[DFT (r2SCAN)] NiAs-type manganese antimonide: B0 = 55 GPa
[r2SCAN+rVV10] In5S8Zn (No. 216): B0 = 73 GPa
[r2SCAN+rVV10] stibioclaudetite (AsO3Sb): B0 = 24 GPa
[DFT (r2SCAN)] BeK4P2 (No. 166): B0 = 19 GPa
[DFT (r2SCAN)] MoTa3 (No. 71): B0 = 218 GPa
[DFT (r2SCAN)] Cu9Mg2Sr (No. 194): B0 = 98 GPa
[DFT (r2SCAN)] Al3BaSi (No. 107): B0 = 58 GPa
[r2SCAN+U] Mg5Na2O14Si4 (No. 2): B0 = 88 GPa
[DFT (r2SCAN)] CaGe4O9 (No. 5): B0 = 127 GPa
[r2SCAN+rVV10] wurtzite lithium bromide: B0 = 22 GPa [expt.: LiBr (NaCl structure, Fm-3m): bulk modulus = 23.52 GPa (ultrasonic)]
[DFT (r2SCAN)] strontium orthoborate (Sr3(BO3)2) (No. 58): B0 = 85 GPa
[DFT (PBEsol)] B2Pt5 (No. 15): B0 = 254 GPa
[r2SCAN+U] 1T-MnO2 (P-3m1): B0 = 59 GPa [expt.: MnO2 (pyrolusite, P42/mnm): bulk modulus = 260 GPa (isothermal)]
[DFT (r2SCAN)] YMgIn (P63/mmc): B0 = 56 GPa
[DFT (r2SCAN)] Ho4BS3 (Cmmm): B0 = 96 GPa
[r2SCAN+rVV10] Ta5W (No. 12): B0 = 221 GPa
[r2SCAN+rVV10] ErOSi (No. 166): B0 = 122 GPa
[DFT (r2SCAN)] scandium disilicate (Sc2Si2O7) (No. 14): B0 = 160 GPa
[DFT (r2SCAN)] CaV2O6 (C2/m): B0 = 34 GPa [expt.: bulk modulus = 49.1 GPa (powder, high-pressure synchrotron X-ray diffraction)]
[r2SCAN+rVV10] Al6CoGe2 (No. 189): B0 = 97 GPa
[DFT (r2SCAN)] C5Hf6O (No. 12): B0 = 242 GPa
[r2SCAN+rVV10] anti-Ruddlesden–Popper As2Ca4O: B0 = 64 GPa
[DFT (r2SCAN)] Ba4In2Se5Te2 (No. 44): B0 = 24 GPa
[DFT (r2SCAN)] α-hexacelsian (barium aluminosilicate): B0 = 89 GPa